First-principles data

Compound  Space group  Case  observed  Functional  Speed of sound (shear waves, polycrystal) [km s⁻¹]  θ$_D$ from elastic constants [K]
Cd$_2$MgZn$_3$Te$_6$  No. 1  -  -  SevenNet-0 (machine-learned potential)  1.521  159.7
Sc$_3$NiPt$_2$  No. 164  -  -  PET-OMAD-S (machine-learned potential)  2.133  279.1
CaVNiAs2  I-4m2  -  -  DFT (PBEsol)  2.262  290.4
TiZr$_2$MoN$_4$  No. 156  -  -  DFT (PBEsol)  4.413  659.9
Ca$_5$SSe$_4$  No. 71  -  -  DFT (PBEsol)  3.126  353.9
hcp calcium metal  No. 194  -  Ca (Fm-3m): Debye temperature = 230 K (compiled low-temperature limit); Ca (fcc (A1), Fm-3m): transverse speed of sound = 2210 m/s (348 K)  DFT-LDA  2.428  238.9
gamma-magnesium dihydride  -  started as Pbcn  -  DFT (PBEsol)  4.684  721.6
SnPbGe10  Cm  -  -  MACE-MPA-0 (machine-learned potential)  2.217  249.9
In2Ga3AlN6  P3m1  -  -  DFT (PBEsol)  3.680  526.1
Cs$_2$Ga$_2$SeTe$_3$  No. 5  -  -  DFT (PBEsol)  1.380  137.9
Cd5ZnSe2S2Te2  Cm  -  -  PET-MAD-S 1.6+D3(BJ) (machine-learned potential)  1.688  186.3
Ta$_2$NbAsP$_2$  No. 9  -  -  PET-MAD-S 1.6 (machine-learned potential)  3.194  415.9
Ba$_3$SrPb$_2$S$_8$  No. 5  -  -  HSE06 hybrid DFT  1.781  189.4
Sc2TiO5  Cmcm  -  -  DFT (PBEsol)  4.255  614.7
Mg$_2$Cd$_2$Se$_3$S  No. 44  -  -  DFT (PBEsol)  2.663  321.3
Al$_3$AsSb$_2$  No. 119  -  -  optB86b-vdW  2.787  305.7